First-principles data

wurtzite gallium arsenide in P6$_3$mc, (11$\bar{2}$0) surface, 8.0 Å thick layer by PBE+D3 (remark: doubtful: it includes the strain energy of another functional's geometry) => surface energy per unit area 0.7 J/m² [experiment: GaAs (zinc-blende, F-43m): surface energy 0.86 J/m² ((110) face)]
O$_8$SiSnZn$_4$ in F$\bar{4}$3m, neutral vacant Zn site, 28 atoms per supercell by PBE (remark: doubtful: the moment doesn't fit the electron count, so bands are partly filled on this k-mesh) => total magnetic moment per cell 1.147 Bohr magnetons, largest atomic spin magnetic moment 0.095 Bohr magnetons
Al$_6$NP$_5$ in P31m, neutral interstitial H atom, 36 atoms per supercell by PBE => maximum change in position of a host atom 0.179 Å
Co$_2$HfSi$_2$ in I4/mmm, neutral Co-on-Hf antisite defect, 25 atoms per supercell by PBEsol => D(E) averaged from about 0.4 eV below to about 0.4 eV above E$_F$ 0.590 states/eV per atom, spin polarization near E$_F$ -5.11 %, total magnetic moment per cell 0.686 Bohr magnetons, largest atomic spin magnetic moment 0.611 Bohr magnetons
BiSb$_3$Te$_6$ in P1, Te-site Cl (site 3 of 6), 1/18 substitution by PBE+D3(BJ) (remark: doubtful) => substitution energy -0.6 eV
CaInAl2As in P3m1, (11-20) surface, 4.4 Å film by PBE => surface energy per unit area 0.5 J/m²
W2MoSi6 in C222, (001) surface, 19.9 Å film by PBEsol (remark: doubtful: it includes the strain energy of another functional's geometry) => surface energy per unit area 2.3 J/m²
α-Sn in Fd-3m, (311) surface, 12.0 Å film, hydrogen-capped by r2SCAN+SOC => theoretical lowest direct band-gap energy E$_{dir}$ 0.433 eV [experiment: bulk Sn (Fd-3m): band gap 0 eV (at an unstated temperature)]
PdSb2 in Pa-3, Ge substituting for Sb, 12.5% Ge by PBEsol => cell parameter a 6.412 Å, average distance from the dopant site to its 4 nearest neighbors 2.611 Å, relative change in volume per atom -2.322 %
ordered Hf$_{0.5}$Zr$_{0.5}$C in P4/mmm, (110) surface, 6.9 Å thick layer by LDA => work function Φ 4.1 eV
YNbO$_4$ (yttrium niobate) in P2/c, O-site N (4-fold site), 1/16 substitution by MACE-MPA-0 (machine-learned potential) => substitution energy 4.6 eV
Bi$_3$SbSe$_3$Te$_3$ in Pm, 2D slab, 1L nanosheet by PBE+D3(BJ) => directionally averaged hole effective mass (harmonic mean) 0.466 m_0